Calculated properties

At the PET-OMat-S (machine-learned potential) level, antiperovskite Mn₃PdN [Pm-3m, cubic] (remark: not the ground state) shows a bulk modulus of 158 GPa.

According to PET-OMat-S+D3(BJ) (machine-learned potential), CrO3 [Ama2] has a volume of 14.6 Å³/atom. As measured, CrO3 (Ama2) has a volume of 14.71 Å³/atom (diffraction).

According to LDA, Ge₂InSbTe₅ [R3m, rhombohedral] (remark: doubtful) has a density of states within about 0.2 eV of the Fermi level of 0.245 states/eV per atom.

According to rev-vdW-DF2, GeAs₂STe₃ [R3m, rhombohedral] has a volume of 25.7 Å³/atom.

According to PET-MAD-S 1.6+D3(BJ) (machine-learned potential), a free-standing 2D crystal of WMoS₂Se₂ (+3.2% uniaxial strain along the shortest lattice vector) (remark: without LO-TO splitting) has a highest zone-center phonon of 395 cm-1.

According to rev-vdW-DF2, BiCoO₂S [Pmm2, orthorhombic] has a magnetic moment of 0.00 μB/atom.

At the PBE level, CuNbO3 [R-3c] (remark: doubtful) shows a hole mass (harmonic mean over directions) of 2.521 m_e.

At the Tersoff (force field) level, 4H-SiC (under an applied pressure of 10 GPa) (remark: without LO-TO splitting) shows a highest zone-center phonon of 1024 cm-1. Experimentally, SiC (3-layer polytype, F-43m) at ambient pressure has a highest zone-centre phonon of 795 cm⁻¹ (Raman).